| formula | symmetry | theory | remark | V/N [Å3/atom] | measured |
|---|---|---|---|---|---|
| triclinic Rh2Co3Ru intermetallic | P-1, no. 2 | SevenNet-l3i5 (machine-learned potential) | doubtful: it relaxed to a cell whose proportions differ from the given one's by over 8% | 12.6 | - |
| orthorhombic MnFe3Co3 intermetallic | Fmm2, no. 42 | r2SCAN | - | 11.7 | - |
| tetragonal molybdenum gallium oxide MoGaO4 | I4_1md, no. 109 | r2SCAN | - | 10.7 | - |
| Pt6Cu3NiAl6 | I4mm | EAM (force field) | doubtful: it relaxed to a cell whose proportions differ from the given one's by over 8% | 14.3 | - |
| hexagonal titanium niobium molybdenum nitride TiNbMo2N4 | P-6m2, no. 187 | r2SCAN+SOC | - | 10.1 | - |
| triclinic PdCo2Sn4 intermetallic | P-1, no. 2 | HSE06 | - | 18.3 | - |
| Pd3TeSe3 | Cm | r2SCAN | - | 20.8 | - |
| monoclinic tantalum molybdenum nitride Ta3MoN4 | P2/m, no. 10 | r2SCAN | - | 10.5 | - |
| tetragonal Sc3Ru2Ni intermetallic | P4/mmm, no. 123 | SevenNet-0 (machine-learned potential) | - | 16.4 | - |
| hexagonal FeB4 (iron tetraboride) | P6_3/mmc, no. 194 | PET-OMat-S (machine-learned potential) | - | 7.1 | FeB4 (Pnnm): volume 7.28 Å³/atom (diffraction) |
| rhombohedral titanium niobium carbide TiNbC | R3m, no. 160 | PBEsol | - | 13.3 | - |
| rhombohedral In5Sn intermetallic | R32, no. 155 | PBEsol | - | 25.9 | - |
| tetragonal Zn4CdIn3Ga4 intermetallic | I4mm, no. 107 | PBEsol | - | 18.9 | - |
| wurtzite aluminium nitride | - | SG4 | - | 10.4 | volume 10.43 Å³/atom (diffraction) |
| tetragonal tantalum niobium silicide TaNb2Si2 | P4/mbm, no. 127 | PBEsol | - | 15.5 | - |
| Cs2Ca2H2ClF3 | Fmmm | PBEsol | - | 20.6 | - |